Calculated properties

* L11 NiCu: RPBE average DOS within approximately ±0.2 eV of the Fermi level 0.859 states/eV per atom, mean Fermi speed 3.483 10⁵ m/s
* Ba2Ru2N3F3 (space group Fmm2, No. 42), +1.6% strain applied along the [100] axis: DFT (PBE) average DOS within approximately ±0.2 eV of the Fermi level 0.188 states/eV per atom, E_strain 0.776 meV per atom, tension-positive uniaxial stress 0.772 GPa
* B4N2AsP (space group P1), +2% uniaxial strain along [001], other dimensions held: DFT (PBE) average DOS within approximately ±0.2 eV of the Fermi level 0.135 states/eV per atom, E_strain 5.289 meV per atom, tension-positive uniaxial stress 7.943 GPa
* BiSbO2Te2 (space group Cmmm, No. 65), pressurized to 4.5 GPa: optB88-vdW average DOS within approximately ±0.2 eV of the Fermi level 0.342 states/eV per atom
* NbTaSi2 (space group Pmm2, No. 25): SCAN average DOS within approximately ±0.2 eV of the Fermi level 0.357 states/eV per atom, mean Fermi speed 7.272 10⁵ m/s
* Ta4WC5 (space group I4/m, No. 87), uniaxial ε_[001] = +4.5%, ε_⊥ = 0: DFT (PBE) average DOS within approximately ±0.2 eV of the Fermi level 0.376 states/eV per atom, tension-positive uniaxial stress 24.14 GPa
* BaMnGe (space group P4/nmm), -0.8% biaxial strain in the (001) plane: DFT (PBE) average DOS within approximately ±0.2 eV of the Fermi level 0.532 states/eV per atom, maximum spin magnetic moment on a single atom 3.380 μB, E_strain 0.588 meV per atom, average in-plane normal stress (+ tensile, − compressive) -0.373 GPa [experiment: unstrained BaMnGe (P4/nmm): ordered moment 3.7 μB (for Mn, by neutron diffraction)]
* tetragonal WB, biaxial ε_∥ = -1.6%, (001) plane: SCAN average DOS within approximately ±0.2 eV of the Fermi level 0.280 states/eV per atom
* CrFePt3Ni3 (space group P-4m2, No. 115): DFT (PBE) average DOS within approximately ±0.2 eV of the Fermi level 1.140 states/eV per atom, spin polarization near E_F 20.76 %, maximum spin magnetic moment on a single atom 3.124 μB
* ZrTaCN (space group P4/mmm): DFT (r2SCAN) average DOS within approximately ±0.2 eV of the Fermi level 0.320 states/eV per atom, mean Fermi speed 9.013 10⁵ m/s
* Nb3Pt3SnGeSi2 (space group Pm), on the lattice of Nb3Co3SnGeSi2: DFT (PBEsol) average DOS within approximately ±0.2 eV of the Fermi level 0.437 states/eV per atom
* cubic antiperovskite La3AlN: DFT (PBEsol) average DOS within approximately ±0.2 eV of the Fermi level 0.522 states/eV per atom
* Mo2HfCN2 (space group I4/mmm, No. 139): SCAN average DOS within approximately ±0.2 eV of the Fermi level 0.515 states/eV per atom
* γ′-Ni4N, biaxial ε_∥ = -1%, (110) plane: LDA (VWN) average DOS within approximately ±0.2 eV of the Fermi level 1.565 states/eV per atom, spin polarization near E_F -37.53 %, maximum spin magnetic moment on a single atom 0.574 μB
* Na4TaO4 (space group I4/m): DFT (PBE) (remark: doubtful) average DOS within approximately ±0.2 eV of the Fermi level 0.052 states/eV per atom
* AlB3N2P2 (space group P3m1, No. 156): PBE+D3(BJ) average DOS within approximately ±0.2 eV of the Fermi level 0.158 states/eV per atom
* WPtSe4 (space group P2/m, No. 10), pressurized to 1.5 GPa: LDA (VWN) average DOS within approximately ±0.2 eV of the Fermi level 0.560 states/eV per atom
* Na4ReN2S (space group P4/mmm, No. 123): SCAN average DOS within approximately ±0.2 eV of the Fermi level 0.173 states/eV per atom
* AuCu I, pressurized to 6 GPa: DFT (PBEsol) average DOS within approximately ±0.2 eV of the Fermi level 0.290 states/eV per atom, mean Fermi speed 11.63 10⁵ m/s, Drude ħω_p (rms average over x, y and z) 8.799 eV, ω_p (basal plane) 8.832 eV, Drude ħω_p (c-axis component) 8.731 eV, ⟨ρλ⟩ (orientational average) 7.741 10⁻¹⁶ Ω m²
* SnSi3C2Ge2 (space group Cm, No. 8), biaxial ε_∥ = -1%, (010) plane: GFN1-xTB (tight binding) average DOS within approximately ±0.2 eV of the Fermi level 0.235 states/eV per atom, E_strain 2.055 meV per atom, average in-plane normal stress (+ tensile, − compressive) -2.385 GPa
* LuYAu2Bi4 (space group P4mm, No. 99): DFT (PBE) average DOS within approximately ±0.2 eV of the Fermi level 0.433 states/eV per atom
* HfNbSe4 (space group P2/m, No. 10), pressurized to 4 GPa: AM05 average DOS within approximately ±0.2 eV of the Fermi level 0.418 states/eV per atom
* Au (space group Fm-3m): revPBE average DOS within approximately ±0.2 eV of the Fermi level 0.295 states/eV per atom, mean Fermi speed 13.24 10⁵ m/s
* Fe2CoPt2Ir3 (space group Pmm2, No. 25), biaxial ε_∥ = -1%, (010) plane: DFT (PBEsol) average DOS within approximately ±0.2 eV of the Fermi level 1.103 states/eV per atom, spin polarization near E_F 3.47 %, maximum spin magnetic moment on a single atom 2.818 μB, E_strain 3.576 meV per atom, average in-plane normal stress (+ tensile, − compressive) -4.270 GPa
* AgAu2 (space group Immm), -1.5% biaxial strain in the (001) plane: DFT (PBE) average DOS within approximately ±0.2 eV of the Fermi level 0.264 states/eV per atom, mean Fermi speed 12.18 10⁵ m/s
* GaSb (space group Fm-3m): DFT (PBE) average DOS within approximately ±0.2 eV of the Fermi level 0.591 states/eV per atom, mean Fermi speed 11.31 10⁵ m/s, E − E(Pm-3m) -87.20 meV per atom
* In4Sb3As (space group P3m1): DFT (PBE) average DOS within approximately ±0.2 eV of the Fermi level 0.045 states/eV per atom
* RuPd2Pt3Si3 (space group Amm2): revTPSS average DOS within approximately ±0.2 eV of the Fermi level 0.448 states/eV per atom
* MnPtNi6 (space group Fm-3m): WC average DOS within approximately ±0.2 eV of the Fermi level 1.147 states/eV per atom, spin polarization near E_F -47.80 %, maximum spin magnetic moment on a single atom 3.513 μB
* La2RuAlO6 (space group Fm-3m): SCAN average DOS within approximately ±0.2 eV of the Fermi level 0.298 states/eV per atom, spin polarization near E_F -98.33 %, maximum spin magnetic moment on a single atom 0.727 μB
* Ge2Ga2Se5 (space group P-3m1, No. 164): LDA+SOC average DOS within approximately ±0.2 eV of the Fermi level 0.203 states/eV per atom
* SrSiCO (space group P3m1, No. 156): DFT (r2SCAN) average DOS within approximately ±0.2 eV of the Fermi level 0.906 states/eV per atom, mean Fermi speed 1.529 10⁵ m/s